Calculated properties

We ran r2SCAN on the (110) surface plane of Hf-Fe-Cu compound Hf2FeCu (Fm-3m) (4.5 Å thick) and found that its mean density of states in a window of roughly ±0.2 eV centred on E_F is 0.941 states/eV per atom, its spin polarization near the Fermi level is -22.43 % and its maximum local spin moment is 1.735 Bohr magnetons. We ran r2SCAN on Hf4GeC2Bi (P-6m2) and found that its mean density of states in a window of roughly ±0.2 eV centred on E_F is 0.404 states/eV per atom. When ordered La4AlSbSe0.5S1.5 (C2/m) is calculated with PBEsol, the mean density of states in a window of roughly ±0.4 eV centred on E_F is 0.614 states/eV per atom and the mixing enthalpy with respect to P2/m La4AlSbSe2 and P2/m La4AlSbS2 is 2.171 meV atom⁻¹. When a (100)-oriented perovskite YRuO3 surface (5.8 Å thick) is calculated with vdW-DF-C09, the magnetic moment is 0.01 μ_B/atom. We ran HISS on the (010) surface of K2Cd3SnP4 (Cm) (4.3 Å film) and found that its E_vac − E_VBM is 3.88 eV. When Sc2MnS4 (Fd-3m) is calculated with HISS (remark: not the ground state), the calculated widest gap in the density of states around E_F is 2.519 eV, the calculated HOMO-LUMO gap is 2.519 eV and the maximum local spin moment is 4.542 Bohr magnetons. Experimentally, it has an ordered moment of 5.27 μB (cubic spinel, single crystal, for Mn, 1.38 K, single-crystal neutron diffraction refinement). We ran HSE06 on Se substituting for Te in PdTe (R-3m) (1 in 14) and found that its mean density of states in a window of roughly ±0.4 eV centred on E_F is 0.418 states/eV per atom. We ran HSEsol on the (001) surface plane of In-Cu-Sn compound In2Cu2Sn (C2/c) (8.6 Å thick) (remark: doubtful: it includes the strain energy of another functional's geometry) and found that its surface energy γ is 1.03 J/m2. We ran MS-PBEl on the (110) surface plane of strontium calcium silicide SrCaSi (F-43m) (10.4 Å thick) (remark: doubtful: it includes the strain energy of another functional's geometry) and found that its surface energy γ is 0.62 J/m2. We ran LDA on a two-dimensional crystal of ordered ZrSe1.5Te0.5 (Cm) (layer count 1) and found that its mean density of states in a window of roughly ±0.2 eV centred on E_F is 0.146 states/eV per atom. When the (100) surface plane of Ta-W-Mo compound Ta3WMo2 (Cmmm) (9.2 Å thick) is calculated with EAM (force field), the surface energy γ is 2.19 J/m2. When the (10-10) surface plane of Co-Al compound CoAl5 (P-3m1) (12.1 Å thick) is calculated with HISS, the calculated band gap E_g is 0.00 eV. When a neutral Ti vacancy in MgTiFe4 (F-43m) (24-atom cell) is calculated with PBEsol+DMFT, the maximum dynamically screened moment of a d shell in the paramagnetic state is 1.461 Bohr magnetons and the highest instantaneous on-site magnetic moment of the d electrons is 2.208 Bohr magnetons. We ran PET-MAD-S 1.6 (machine-learned potential) on a Zr dopant on a Ti site in titanium palladium silicide TiPdSi (Pnma) (substituted fraction x = 1/8) and found that its substitution energy is -0.38 eV. We ran PET-OMAD-S (machine-learned potential) on a (110)-oriented ordered Mg0.5Zn0.5Sc surface (Fm-3m) (9.7 Å thick) and found that its surface energy γ is 1.10 J/m2. When the (100) surface of InGaBSb3 (Imm2) (4.1 Å film) is calculated with PBEsol, the surface energy γ is 0.45 J/m2.